Formula & Space group & Case & observed & Method & Remark & net magnetization [μB per atom] \\
\hline
cubic perovskite BaFeO$_{3}$ & - & - & saturation moment per atom 0.7 μB (cubic perovskite, powder, in a saturating field, magnetisation) & PW91 & - & 0.7 \\
Co3SeSn2Te & R3m & - & - & RPBE & - & 0.1 \\
Ni$_{5}$MoO$_{8}$ & C2/m, no. 12 & - & - & r2SCAN meta-GGA & - & 0.1 \\
cobalt & Fm$\bar{3}$m, no. 225 & uniaxial [111] strain of +1.5%, laterally clamped & unstrained Co (cubic, Fm-3m): saturation moment per atom 1.745 μB (0 K, absolute saturation) & DFT (PBE) & - & 1.7 \\
TiV$_{3}$O$_{8}$ & C2/m, no. 12 & shear strain of +2.25% between the [100] and [010] directions & - & DFT-LDA & - & 0.2 \\
CsCr$_{2}$O$_{6}$ & Fd$\bar{3}$m, no. 227 & - & - & optB86b-vdW & - & 0.1 \\
strontium cobalt vanadate & R$\bar{3}$, no. 148 & - & - & PBE+U & - & 0.0 \\
Co$_{3}$Cr$_{4}$O$_{6}$F$_{6}$ & I$\bar{4}$3m, no. 217 & - & - & PBE+U & - & 1.1 \\
Mn$_{6}$RuPdN$_{2}$ & P4/mmm, no. 123 & +1.5% equibiaxial strain in (001), other strain components zero & - & DFT (PBEsol) & doubtful & 1.2 \\
rock-salt neodymium monosulfide & - & uniaxial [001] strain of +2.4%, laterally clamped & - & PBEsol+U & - & 1.6 \\
MoVS$_{3}$Se & P3m1, no. 156 & -3.6% equibiaxial strain in (0001), other strain components zero & - & PBE+D3(BJ) & - & 0.1 \\
Fe2RuNi & P2/m & on the lattice of Fe2CoNi & - & DFT (PBE) & - & 0.9 \\
FeSn2 & Fmmm & +2% uniaxial strain along [001] & - & DFT (PBE) & - & 0.0 \\
Ge$_{2}$VSbTe$_{5}$ & P3m1, no. 156 & -1.6% biaxial strain parallel to (0001) & - & DFT-LDA & - & 0.2 \\
AgTlV2O6 & C2/c & - & - & r2SCAN meta-GGA & - & 0.0 \\
MgFeO$_{2}$ & R$\bar{3}$m, no. 166 & +1% uniaxial strain parallel to [1$\bar{1}$00] & - & DFT (PBE) & - & 1.0 \\
VMoSe4 & - & sheet & - & DFT (PBEsol) & - & 0.0 \\
MnPd$_{2}$Al & I4/mmm, no. 139 & - & - & DFT-LDA & not the ground state & 0.0 \\
CaVS$_{3}$ & P4mm, no. 99 & magnetic moments reversed on every other (001) plane & - & DFT-LDA & - & 0.0 \\
L10 iron palladium & - & magnetic moments reversed on every other (110) plane & FePd (alloy, Fm-3m): saturation moment per atom 1.685 μB (magnetic induction) & r2SCAN+rVV10 & - & 0.0 \\
VSnSe$_{2}$S$_{2}$ & P3m1, no. 156 & -3% uniaxial strain parallel to [1$\bar{1}$00] & - & optB88-vdW & - & 0.2 \\
2H-barium manganite & P6$_{3}$/mmc, no. 194 & - & - & rSCAN & not the ground state & 0.6 \\
EuH2 & Fm-3m & - & - & r2SCAN meta-GGA & - & 2.3 \\
potassium hexafluorocobaltate(III) & Fm$\bar{3}$m, no. 225 & - & - & AM05 & - & 0.4 \\